DFT results

Ba2LaBiO6 in R-3 was studied in WC, where its theoretical direct band gap equals 2.240 eV. In the lab, Ba2LaBiO6 (C2/m) shows a band gap of 1.6 eV (optical absorption).

Within DD-r2SCANH, TeAsI in P3m1 is found to have a theoretical direct band gap of 1.505 eV.

Within PET-OMat-S (machine-learned potential), OsCo₅Ga₆ in Immm, No. 71 is found to have a GH of 71.36 GPa, an aggregate Young's modulus Y (VRH) of 188.9 GPa, a Hill-averaged Poisson ratio of 0.323, a polycrystalline longitudinal sound velocity of 5.212 km/s, a vt (polycrystal) of 2.663 km/s and a Debye temperature ΘD from the average sound velocity of 383.5 K.

CBr3F3Ge in C2/m (at 4 GPa) was studied in PET-OMat-S+D3(BJ) (machine-learned potential), where its V/N equals 19.5 Å3/atom.

Within PET-OMat-S+D3(BJ) (machine-learned potential), tungstenite (WS₂) in P6₃/mmc, No. 194 (+1.2% [11-20]/[1-100] shear strain) is found to have a ΔE vs. the undeformed cell of 0.761 meV per atom and a shearing stress (τ) of 1.131 GPa.

Within optB88-vdW, Cd6HgS3Te4 in R3m (remark: doubtful: it includes the strain energy of another functional's geometry) is found to have a formation energy of -0.48 eV per atom.

Within DFT-PBEsol, MgSnH₆ in R-3, No. 148 is found to have a theoretical electronic band gap of 0.81 eV.

RbGeCl₃ in R-3, No. 148 was studied in hybrid DFT (HSE06), where its average electron effective mass equals 0.92 m_0.

Sc4SnGeSe2 in P2/m was studied in WC, where its electronic density of states near the Fermi level (within about 0.2 eV) equals 0.284 states/eV per atom.

Ta4Au in I4/m was studied in DFT-PBEsol, where its lowest q = 0 optical phonon frequency ν_opt (minus sign if imaginary) equals 100.9 cm-1.

Zn₂InSb₂ in P-3m1, No. 164 was studied in DFT (r2SCAN), where its unit cell dimension a equals 4.363 angstrom, its c lattice constant equals 7.587 angstrom, its density equals 6.492 g/cm³, its mean nearest-neighbor separation equals 2.814 angstrom and its minimum nearest-neighbour distance for In equals 3.149 angstrom.

Within DFT (LDA), ZrNiSi in P-62m, No. 189 (remark: doubtful: it includes the strain energy of another functional's geometry) is found to have a formation energy of -0.89 eV per atom.

Within PBEsol+DMFT, Ti₂TaV₃C₄ in P-3m1, No. 164 is found to have a largest screened d-shell local moment in the paramagnetic phase of 0.589 Bohr magnetons, a largest unscreened (instantaneous) d-shell local moment of 1.866 Bohr magnetons and a quasiparticle mass enhancement factor m*/mb of 1.536.

Within DFT (r2SCAN), Sc₂BiSbO₆ in R3, No. 146 is found to have a V/N of 14.5 Å3/atom.

Cu2CoAl4 in P4/mmm was studied in DFT-PBEsol, where its electronic density of states near the Fermi level (within about 0.2 eV) equals 0.413 states/eV per atom, its GH equals 69.14 GPa, its aggregate Young's modulus Y (VRH) equals 176.5 GPa, its elastic constant C11 equals 244.0 GPa, its elastic constant C12 equals 43.13 GPa and its elastic constant C13 equals 101.3 GPa.

Within SCAN+rVV10, ZrAuSn in P-6m2, No. 187 is found to have an electronic density of states near the Fermi level (within about 0.2 eV) of 0.520 states/eV per atom.